DFT results

1. PdSn4 (Ccce, no. 68): r2SCAN+rVV10 compression modulus 70 GPa [experiment: bulk modulus = 89 GPa (powder)]
2. MgNi5Be4 (P4/mmm, no. 123): r2SCAN meta-GGA compression modulus 166 GPa
3. Sc2TcSi2 (C2/m, no. 12): r2SCAN meta-GGA compression modulus 123 GPa
4. HfTiZnN (Cmcm, no. 63): r2SCAN meta-GGA compression modulus 169 GPa
5. SrBON (P21/c, no. 14): r2SCAN meta-GGA compression modulus 85 GPa
6. Tl7Pb5 (Pmm2): r2SCAN meta-GGA compression modulus 35 GPa
7. In2SiS3 (P-1): r2SCAN+rVV10 compression modulus 19 GPa
8. MgFeC2 (Amm2, no. 38): DFT (PBEsol) compression modulus 143 GPa
9. Pd3Ag (Cmmm): r2SCAN meta-GGA compression modulus 160 GPa
10. Ti4ZnGa5 (P4/m): r2SCAN meta-GGA compression modulus 121 GPa
11. cubic RbNiF3 (Pm-3m): r2SCAN+U compression modulus 85 GPa
12. Cd3Ta6O11 (P-3m1, no. 164): r2SCAN+rVV10 compression modulus 193 GPa
13. Tb3Co2Zn3 (Cmcm, no. 63): r2SCAN meta-GGA compression modulus 73 GPa
14. BaSb2O(BO3)2 (Pnma, no. 62): r2SCAN meta-GGA compression modulus 27 GPa
15. Mg2B (P-3m1, no. 164): DFT (PBEsol) compression modulus 65 GPa
16. Dy3Pd2Ge3 (Cmcm, no. 63): r2SCAN meta-GGA compression modulus 101 GPa
17. Li2Mn3P9O28 (P-1, no. 2): r2SCAN+U compression modulus 91 GPa
18. BaSe3 (P-421m, no. 113): r2SCAN meta-GGA compression modulus 33 GPa
19. LaAg4Ga2 (Cmmm): DFT (PBEsol) compression modulus 93 GPa
20. Ba3Si2As4 (C2/c): r2SCAN+rVV10 compression modulus 43 GPa
21. InSbBr6 (C2, no. 5): r2SCAN+rVV10 compression modulus 14 GPa
22. Y3Zr2N4 (C2/m, no. 12): r2SCAN meta-GGA compression modulus 160 GPa
23. Sr3Cr2O7 (I4/mmm, no. 139): r2SCAN+U compression modulus 150 GPa
24. Nd2Ni2Rh (Cmce, no. 64): r2SCAN meta-GGA compression modulus 104 GPa
25. Zr6ON (R32, no. 155): r2SCAN meta-GGA compression modulus 139 GPa
26. CaCu2O4 (I41/a, no. 88): r2SCAN+rVV10 compression modulus 137 GPa
27. Sc4AsS3 (I4/mmm, no. 139): r2SCAN meta-GGA compression modulus 101 GPa
28. LiMoS2 (P-1, no. 2): r2SCAN meta-GGA compression modulus 87 GPa
29. ordered Hg0.5Cd0.5Se (P-4m2, no. 115): r2SCAN+rVV10 compression modulus 54 GPa
30. Ti3Si (P42/n, no. 86): r2SCAN meta-GGA compression modulus 133 GPa
31. Pd6Au3In (P21/m, no. 11): r2SCAN meta-GGA compression modulus 162 GPa
32. CuSc5Se4 (I4/m, no. 87): r2SCAN meta-GGA compression modulus 81 GPa